{"formula": "ordered MnGe0.25Si0.75", "sg": "Pm", "xc": "DFT-r2SCAN", "bulk elastic modulus [GPa]": 91}
{"formula": "Ti(SeO3)2", "sg": "Pa-3", "xc": "r²SCAN+rVV10", "bulk elastic modulus [GPa]": 37}
{"formula": "PbNd3Hf3SbO14", "sg": "P3121", "xc": "DFT-r2SCAN", "bulk elastic modulus [GPa]": 172}
{"formula": "ZnBe2Te3", "sg": "Imm2", "xc": "r²SCAN+rVV10", "bulk elastic modulus [GPa]": 58}
{"formula": "ordered BaHf0.5Ti0.5O3", "sg": "P4/mmm", "xc": "DFT-r2SCAN", "bulk elastic modulus [GPa]": 174}
{"formula": "spinel magnesium thioaluminate", "xc": "r²SCAN+rVV10", "bulk elastic modulus [GPa]": 89}
{"formula": "CrVO4 (chromium vanadate)", "sg": "Pnc2", "xc": "r²SCAN+U", "bulk elastic modulus [GPa]": 195, "lab value": "CrVO4 (orthorhombic CrVO4-type (phase III), Cmcm): bulk modulus = 63 GPa (300 K, high-pressure powder XRD)"}
{"formula": "Ni4BeSi", "sg": "P4/mmm", "xc": "DFT-r2SCAN", "bulk elastic modulus [GPa]": 225}